First-principles data

Q: What does r2SCAN+rVV10 give for CsGdZnTe₂Se (space group Cmcm, No. 63)?
A: The distance to the convex hull is 3 meV per atom, the cohesive energy Ec is 3.82 eV/atom, the density is 5.74 g/cm^3 and the ΔHf (incl. SOC) is -1.403 eV/atom.

Measurements on CuSeO4 (Pnma) find an ordered moment of 0.9 μB (for Cu, give or take 0.1, at 7.2 K, by neutron diffraction, on a powder).
Q: What does r²SCAN give for CuSeO₄ (space group C222₁, No. 20)?
A: The on-site magnetic moment m_Cu is 0.70 Bohr magnetons.

Q: What does r²SCAN give for AgCuF₆ (space group R-3, No. 148)?
A: The EFG tensor eigenvalue Vzz for Ag is -0.74 ×10²¹ V/m², the Ag-site field-gradient asymmetry parameter is 0.00, the EFG tensor eigenvalue Vzz for Cu is -0.45 ×10²¹ V/m², the Cu-site field-gradient asymmetry parameter is 0.00, the magnitude of the Cu quadrupole coupling constant is 2.40 MHz and the highest NQR transition frequency for Cu is 1.20 MHz.

Task: estimate the r2SCAN+U result for MgCrP4O12 (space group C2/c).
Answer: B/G ratio 1.74, longitudinal sound velocity vL 6.32 km/s, transverse elastic wave velocity vt 3.61 km/s, average sound speed v_avg 4.01 km/s, ΘD 520 K and minimum lattice thermal conductivity 1.4 W/(m·K)